Calculated properties

formula, symmetry, case, functional, remark, result, experimental value
C10H8Br2F2N2Pd, P-1, -, HISS+SOC, -, calculated electronic band gap 4.3 eV, -
Ti8CuPdZn2, I4/mmm, -, DFT-r2SCAN, -, "near-Fermi-level density of states (DOS, window half-width ≈ 0.4 eV) 0.707 states/eV per atom", -
C7H12Cl6N6O6, C2, -, HSE06+D3(BJ), -, average volume per atom 12 A^3/atom, "volume = 12.30 Å³/atom (295 K, diffraction)"
Pb4SnS3Se2, I4/mmm, -, DFT-r2SCAN, -, electron effective mass 0.15 m_0, -
Hf2SnS4Se2, P3m1, under biaxial strain of +1.5% in the (0001) plane, r2SCAN+rVV10, -, calculated electronic band gap 1.0 eV, -
CoCu2, P-3m1, "+3% (0001) biaxial strain, out-of-plane dimension fixed", DFT (LDA), -, "near-Fermi-level density of states (DOS, window half-width ≈ 0.2 eV) 0.868 states/eV per atom; mean Fermi velocity ⟨vF⟩ 3.618 10⁵ m/s; spin polarization near EF -58.62 %; maximum atom-resolved spin moment 1.521 Bohr magnetons; magnetocrystalline anisotropy energy (MAE, easy axis positive) 0.010 meV/atom; E_MCA/V (easy axis positive) 0.142 MJ/m³", -
LiCuIn2Se4, I-42m, -, DFT-PBEsol, doubtful: the gap is so narrow that the bands may be inverted, electron effective mass 0.06 m_0, -
MgCoAgIn, P-42m, lattice parameters set to MgIrAgIn values, SCAN+rVV10, -, "near-Fermi-level density of states (DOS, window half-width ≈ 0.4 eV) 0.323 states/eV per atom; spin polarization near EF -22.31 %; maximum atom-resolved spin moment 1.821 Bohr magnetons", -
vanadium dioxide(R), -, parallel spin alignment, DFT-PBEsol, -, "maximum atom-resolved spin moment 1.011 Bohr magnetons; near-Fermi-level density of states (DOS, window half-width ≈ 0.4 eV) 0.546 states/eV per atom; spin polarization near EF 69.58 %", -
La4Ti3O12, R-3, pressurized to 6 GPa, DFT-HSE06, -, calculated electronic band gap 4.6 eV, "La4Ti3O12 (R-3) at ambient pressure: band gap = 3.95 eV (powder, diffuse reflectance onset)"
MnRh4Au, P-1, -, DFT-PBEsol, -, average volume per atom 14 A^3/atom, -
ordered Zr0.5Ti0.5O2, Pmmm, uniaxially strained by +1.2% along [010], rSCAN, -, directionally averaged hole effective mass (harmonic mean) 2.370 m_0, -
Li2MoF6, P312, -0.5% biaxial strain in the (0001) plane, PET-OMat-S (machine-learned potential), -, average volume per atom 12 A^3/atom, unstrained Li2MoF6 (P42/mnm): volume = 11.21 Å³/atom (diffraction)
Ca2TiBiO6, R3, -, DFT (LDA), -, "near-Fermi-level density of states (DOS, window half-width ≈ 0.2 eV) 0.337 states/eV per atom", -
Hf4RuAlC2, P-6m2, -, DFT-PBEsol, -, "near-Fermi-level density of states (DOS, window half-width ≈ 0.2 eV) 0.528 states/eV per atom", -
Ba2Sr2Zn, I4/mmm, uniaxially strained by +1.5% along [100], DFT-PBEsol, -, calculated electronic band gap 0.0 eV, -
pyrite-type lead(IV) oxide, Pa-3, uniaxially strained by +1.5% along [001], DFT-r2SCAN, -, average volume per atom 13 A^3/atom, unstrained PbO2 (P42/mnm): volume = 13.88 Å³/atom (diffraction)
L12 Pt3Ag, -, -, DFT-r2SCAN, doubtful, "near-Fermi-level density of states (DOS, window half-width ≈ 0.2 eV) 0.891 states/eV per atom", -
Sb3S4, R-3m, -, rVV10, doubtful: the cell is unstable against strain in DFT, elastic stiffness coefficient c11 48.06 GPa; elastic stiffness coefficient c12 71.95 GPa; elastic stiffness coefficient c13 27.43 GPa; elastic stiffness coefficient c33 37.82 GPa; elastic stiffness coefficient c44 13.60 GPa, -
ordered In0.75Ga0.25P, I-42m, lattice parameters set to In3GaAs4 values, PET-OMat-S+D3(BJ) (machine-learned potential), -, Voigt–Reuss–Hill shear modulus 32.14 GPa; Young's modulus (Voigt–Reuss–Hill average) 74.27 GPa; elastic stiffness coefficient c11 66.41 GPa; elastic stiffness coefficient c12 20.49 GPa; elastic stiffness coefficient c13 20.79 GPa; elastic stiffness coefficient c33 66.15 GPa, -
RhAuCu4, Pmmm, -, DFT-r2SCAN, -, longest center-to-vertex distance in the Au coordination polyhedron 2.794 Å, -
Y2O2Te, I4/mmm, on the lattice of U2O2Te, DFT-HSE06, -, calculated Eg (direct) 3.130 eV, -
MgZrGa6, Cm, -, DFT-HSE06, -, calculated electronic band gap 0.0 eV, -
Hf2MoAs6, C222, -, mBEEF, doubtful, "near-Fermi-level density of states (DOS, window half-width ≈ 0.2 eV) 0.483 states/eV per atom", -